Computed values

We ran MS0 on ordered ZnS0.25Te0.75 [Pmm2, #25] and found that its cell volume per atom is 25.9 Å³ per atom.
When GaTaP [P4/nmm, #129] (lattice fixed to that of TaSiP) is calculated with r2SCAN (remark: without LO-TO splitting), the maximum zone-center phonon frequency (no LO-TO splitting) is 359 1/cm.
When CuHg2InSe4 [I-42m] (on the lattice of CuHg2GaSe4) is calculated with PBEsol, the lowest optical phonon frequency at Γ (imaginary shown as negative) is 23.02 1/cm.
When TiNiSi4 [R-3m] (-1.5% uniaxial strain along [11-20]) is calculated with HSE06, the computed electronic band gap is 0.00 eV.
We ran r2SCAN on ordered Si0.5Ge0.5 [Imm2, #44] ((001) in-plane biaxial strain of -2.4%) (remark: doubtful: the gap is so narrow that the bands may be crossed or inverted) and found that its computed electronic band gap is 0.10 eV. Measurements on Si0.5Ge0.5 (alloy, amorphous) find an optical gap of 1.45 eV (film, hydrogenated a-Si,Ge:H, about 50 at.% Ge, glow discharge, Tauc plot).
When B19 PtTi [Pmma, #51] (uniaxial strain ∥ [001]: +3%) is calculated with LAK, the cell volume per atom is 16.1 Å³ per atom. Experimentally, unstrained PtTi (Pm-3m) has a volume of 16.26 Å³/atom (diffraction).
When WFe2Ni [P4/mmm] is calculated with r2SCAN, the lowest optical phonon frequency at Γ (imaginary shown as negative) is 157.9 1/cm.
We ran rev-vdW-DF2 on AlMo4 [I4/m, #87] (remark: doubtful: it includes the strain energy of another functional's geometry) and found that its formation energy is -0.11 eV/atom.
We ran HSE06+D3 on Pb2CdI6 [P-31m] (at 1.5 GPa) and found that its cell volume per atom is 38.1 Å³ per atom.
When SnCeO4 [P4/mmm, #123] is calculated with HISS, the computed electronic band gap is 2.88 eV.
When ordered VSe1.25S0.75 [Cm, #8] is calculated with HSE06+D3(BJ) (remark: doubtful: the cell isn't fully relaxed), the formation energy is -0.95 eV/atom.
We ran r²SCAN+D3(BJ) on 1T-silicon ditelluride [P-3m1, #164] (uniaxial strain ∥ [11-20]: +2%) and found that its lowest optical phonon frequency at Γ (imaginary shown as negative) is 80.93 1/cm.
When ordered In0.25Al0.75N [P3m1, #156] is calculated with PBEsol, the cell volume per atom is 11.6 Å³ per atom.
When Rh3CoSi8 [Pm-3m, #221] is calculated with r²SCAN+rVV10, the density of electronic states g(E) within roughly 0.4 eV on either side of the Fermi level is 0.295 states/eV per atom.
When ordered BaSe2.5S0.5 [C2, #5] is calculated with r2SCAN, the m_e* is 0.69 m_e.
We ran HSE06 on BiLa3S3 [C2/m, #12] and found that its calculated density is 5.033 g/cm³, its average nearest-neighbor distance is 2.921 Å, its cell parameter a is 15.36 Å, its b is 4.488 Å, its c is 15.05 Å and its conventional-cell β is 113.3 deg.
When SnZn4Se5 [I4/mmm, #139] is calculated with PBEsol, the compression modulus is 71 GPa.
We ran PBEsol+SOC on BiEu2Sb2 [Immm, #71] and found that its density of electronic states g(E) within roughly 0.2 eV on either side of the Fermi level is 1.921 states/eV per atom, its largest atomic spin magnetic moment is 6.483 Bohr magnetons and its maximum absolute site-resolved orbital moment m_orb is 0.395 Bohr magnetons.
We ran r²SCAN+D3(BJ) on CsK2Rb2F5 [C2/m] and found that its m_e* is 0.48 m_e.
We ran r2SCAN on Zn2Be2STe3 [Pm, #6] and found that its ⟨d⟩ from the Be site to its 4 NNs is 2.421 Å.
We ran LDA on Zn2La2PSbO2 [P4mm, #99] (uniaxial strain ∥ [100]: -1.5%) and found that its cell volume per atom is 18.6 Å³ per atom.
We ran RPA@r²SCAN on bismuth antimonide (BiSb) [R3m, #160] (remark: doubtful: it includes the strain energy of another functional's geometry) and found that its formation energy is 0.00 eV/atom.
We ran PBEsol on Pt2Ti2GeC [R3m, #160] (remark: doubtful) and found that its direction-averaged optical dielectric constant is 20.54 and its n_∞ (orientational average) is 4.532.
We ran HSE06 on ordered LaP0.5Sb0.5 [P4/mmm, #123] and found that its formation energy is -1.57 eV/atom.